We ran rev-vdW-DF2 on LiTi3Se6 (P-3m1) and found that its DOS within ~0.4 eV of E_F is 0.416 states/eV per atom.

Measurements on CdTe (P63mc) find a band gap of 1.47 eV (film, UV-Vis absorption). When the (10-10) surface of wurtzite CdTe (P63mc) (12.1 Å film) is calculated with revPBE, the calculated band-gap energy is 1.36 eV.

When Na substituting for Hf in HfZrCN (P3m1) (1 in 9) is calculated with r2SCAN, the unit-cell parameter a is 3.212 angstrom, the cell parameter along the c axis is 5.535 angstrom, the mean distance between the dopant and its 6 nearest neighbours is 2.427 angstrom and the relative change in volume per atom is 0.551 %.

When a Ga substitutional in rhombohedral elemental antimony (1 in 32) is calculated with PBE, the unit-cell parameter a is 4.338 angstrom, the cell parameter along the c axis is 11.58 angstrom, the mean distance between the dopant and its 3 nearest neighbours is 2.796 angstrom and the relative change in volume per atom is -1.525 %.

When GeSn3PO7 (Pmm2) (far pair) is calculated with PBE, the calculated E_gap (HOMO-LUMO) is 0.000 eV.

We ran PBEsol on Ca4HfZr3S12 (Pm) and found that its mean separation ⟨d⟩ between zirconium and its 6 closest neighbors is 2.548 angstrom and its mean separation ⟨d⟩ between hafnium and its 6 closest neighbors is 2.531 angstrom.

We ran rev-vdW-DF2 on the ScAuGe(11-20) surface (P63mc) (8.6 Å film) and found that its electron affinity (EA) is 4.28 eV.

We ran PBEsol on Hf on the Bi site in Bi2Si3O9 (P63/m) (1 in 4) (remark: doubtful) and found that its total magnetization of the cell is 0.999 μB and its largest local magnetic moment (spin contribution) is 0.367 μB.

We ran HSE06 on Sc5InN6 (C2/m) and found that its calculated band-gap energy is 1.59 eV.

We ran r2SCAN+D4 on the KAgTe(100) surface (P4/nmm) (7.1 Å film) and found that its electron affinity (EA) is 2.28 eV.

When the MgLu2Ga(110) surface (Fm-3m) (7.5 Å film) is calculated with PBEsol, the DOS within ~0.2 eV of E_F is 0.757 states/eV per atom.

Measurements on In2O3 (Ia-3) find a band gap of 2.7 eV (bixbyite, indirect, from optical absorption, approximate). When bixbyite indium sesquioxide is calculated with r2SCAN, the calculated widest gap in the density of states around E_F is 1.656 eV and the calculated E_gap (HOMO-LUMO) is 1.656 eV.

We ran GFN1-xTB (tight binding) on Ga4As3P (P-43m) and found that its cell volume per atom is 23.6 A^3/atom.

When the (001) surface of rutile GeO2 (P42/mnm) (7.3 Å film) is calculated with PBE+D3(BJ), the electron affinity (EA) is 6.61 eV.

When P substituting for S (site 3 of 4) in WMoS4 (R3m) (under +1% of biaxial strain in the (0001) plane, 1 in 16) is calculated with LDA (remark: doubtful: it includes the strain energy of another functional's geometry), the energy of substitution is 1.66 eV.

In experiments on MnFe2O4 (Fd-3m), the volume is 10.96 Å³/atom (diffraction). We ran SevenNet-0 (machine-learned potential) on spinel manganous ferrite (remark: not the ground state) and found that its cell volume per atom is 11.6 A^3/atom.

When a neutral vacant Nb site in D022 NbPd3 (36-atom cell, Nb-rich) is calculated with PET-OMAD-S (machine-learned potential), the E_f is 2.51 eV.

We ran PBEsol on Zr2CSn MAX phase (P63/mmc) and found that its DOS within ~0.4 eV of E_F is 0.368 states/eV per atom.

When tetragonal YOCl (P4/nmm) is calculated with HSE06@PBE, the calculated widest gap in the density of states around E_F is 6.652 eV and the calculated E_gap (HOMO-LUMO) is 6.652 eV.

We ran PBE on the Pb2SSe(100) surface (Pmmn) (8.6 Å film) and found that its γ_surf is 0.23 J m-2.

We ran SevenNet-0 (machine-learned potential) on a neutral In-on-Sb antisite (site 2 of 3) in In3GaAsSb3 (Pmm2) (32-atom cell, from the pure elements) and found that its E_f is 0.76 eV.

When the D03 triiron aluminide(110) surface (8.1 Å film) is calculated with PBE, the γ_surf is 2.14 J m-2.

In the lab, undoped SiO2 (phase not stated) shows a band gap of 8.95 eV. When a neutral vacant O site (site 2 of 3) in silicon(IV) oxide (Ima2) (36-atom cell) is calculated with HSE06@PBE, the calculated widest gap in the density of states around E_F is 7.104 eV and the calculated E_gap (HOMO-LUMO) is 7.104 eV.

We ran HSE06@PBE on the disilver carbonate(001) surface (P21/m) (5.0 Å film) and found that its calculated lowest direct bandgap is 3.218 eV.